Simulation summary

Compound & Space group & Case & Functional & Remark & Result & experiment \\
\hline
ScVPSb & #186 & under an applied pressure of 5 GPa & SCAN & doubtful & DOS within ~0.2 eV of EF 0.265 states/eV per atom & - \\
AgInSe2 & #156 & - & PBEsol & - & volume 27.6 Å3/atom & AgInSe2 (I-42d): volume 27.27 Å³/atom (diffraction) \\
InGa2Al3N6 & #8 & uniaxial strain ε = +0.5% along [001] & r2SCAN & - & hole effective mass mh* harmonically averaged over directions 0.753 m_0; strain energy Es 0.322 meV atom⁻¹; axial stress under uniaxial loading (tensile positive) 1.690 GPa & - \\
Rb3NaMg4F12 & #229 & +0.75% equibiaxial strain in (111) & PBE & doubtful & hole effective mass mh* harmonically averaged over directions 2.705 m_0 & - \\
VMoN2 & #164 & uniaxial strain ε = +3% along [0001] & PBEsol & - & volume 9.3 Å3/atom & - \\
Fe3Co4 & #166 & uniaxial strain ε = +0.8% along [11-20] & MEAM (force field) & - & volume 11.5 Å3/atom & - \\
HfPtSi & #62 & - & PBEsol & - & volume 15.7 Å3/atom & volume 15.91 Å³/atom (diffraction) \\
Ga6P5As & #21 & - & PET-OMAD-S (machine-learned potential) & without LO-TO splitting & highest-frequency Γ mode without LO–TO splitting 368 cm^-1 & - \\